Computed values

According to r2SCAN, AuMg₄Sc₅ [P4/mmm] has an electric field gradient (EFG) V_zz at gold nuclei of -14.1 ×10²¹ V/m², an Au-site field-gradient asymmetry parameter of 0.00, an Au quadrupolar coupling magnitude of 187 MHz and a highest zero-field quadrupole resonance frequency of the Au nuclei of 93.4 MHz.
According to r2SCAN+rVV10, CeLaGeI₂ [P3m1] has a Bader volume averaged over La sites of 24.1 Å^3, a Bader volume averaged over Ce sites of 23.3 Å^3, a Bader volume averaged over Ge sites of 37.5 Å^3 and a Bader volume averaged over I sites of 49.6 Å^3.
At the r2SCAN with HSE06 band edges level, the hydrogen interstitial (Hᵢ) in Sr₂NF [Fd-3m] (in the growth that favours it most) shows a formation energy ΔE_f with the Fermi level at the center of the bandgap of 0.07 eV.
At the r2SCAN level, Pd4Pt4Ag [I4/mmm] shows an electric field gradient (EFG) V_zz at platinum nuclei of -3.94 ×10²¹ V/m² and a Pt-site field-gradient asymmetry parameter of 0.22.
According to G0W0 from r2SCAN, plus r2SCAN's shift by spin-orbit coupling, wittichenite Cu₃BiS₃ (on the r2SCAN structure) has a calculated E_gap of 1.23 eV. When it is measured, the optical gap is 1.4 eV (direct forbidden Tauc fit, optical absorption).
According to r2SCAN, the 193Ir Mössbauer parameters of Zn₂Ir₂RhMgY₃ [Amm2] has a nuclear quadrupole splitting of Ir of 2.81 mm/s, an electric field gradient (EFG) V_zz at iridium nuclei of 17.8 ×10²¹ V/m² and an Ir-site field-gradient asymmetry parameter of 0.37.
At the r2SCAN+rVV10 with HSE06 band edges level, P-3m1 Hf2N2S(0001) on Fm-3m PbS(100) (remark: this method missed its lab check) shows a band offset CBM(Hf₂N₂S) − CBM(PbS) of 0.81 eV.
According to r2SCAN, the 197Au Mössbauer parameters of AuMoZr₆ [I4/mmm] has a nuclear quadrupole splitting of Au of 0.09 mm/s, an electric field gradient (EFG) V_zz at gold nuclei of 0.87 ×10²¹ V/m² and an Au-site field-gradient asymmetry parameter of 0.00.
At the G0W0 and the Wannier-Mott model, for the lowest exciton, which may be dark or indirect level, HoN [Fm-3m] (on the r2SCAN structure) (remark: estimated for the indirect exciton, with the direct one at 1.33 eV, and with the binding by the Wannier–Mott model; 4f levels left out) shows a calculated optical gap of 0.90 eV. As measured, HoN (Fm-3m) has a smallest direct gap of 1.48 eV (film, optical spectroscopy).
At the r2SCAN+rVV10 level, the 197Au Mössbauer parameters of AuBa₂S [Pmmn] shows a nuclear quadrupole splitting of Au of 1.23 mm/s, an electric field gradient (EFG) V_zz at gold nuclei of 11.1 ×10²¹ V/m² and an Au-site field-gradient asymmetry parameter of 0.51.
At the r2SCAN+rVV10 level, Bi₄Cd₃Ba₂ [Cmce] shows an elastic anisotropy index Aᵁ of 0.32.
At the HSE06 level, a random solid solution of Zn₀.₉₃₃Ru₀.₀₆₇Se [F-43m] shows a calculated E_gap of 0.73 eV.
According to r2SCAN with hybrid band edges, TiO₂ in contact with GaP (remark: a learned potential made the glass; this method failed its lab check) has a CBO (TiO₂ relative to GaP) of 0.041 eV.
According to r2SCAN+rVV10 shifted to the HSE06 gap, C13H3BBr6F2N2S [P-1] has an absorption coefficient at 589 nm from direct transitions of 9.0 per μm.
According to r2SCAN, AuRhNiHf [Pmmm] has an electric field gradient (EFG) V_zz at gold nuclei of 10.5 ×10²¹ V/m² and an Au-site field-gradient asymmetry parameter of 0.27.
At the r2SCAN level, YIrH5 [Immm] shows an electric field gradient (EFG) V_zz at iridium nuclei of 38.3 ×10²¹ V/m², an Ir-site field-gradient asymmetry parameter of 0.20, an Ir quadrupolar coupling magnitude of 756 MHz and a highest zero-field quadrupole resonance frequency of the Ir nuclei of 381 MHz.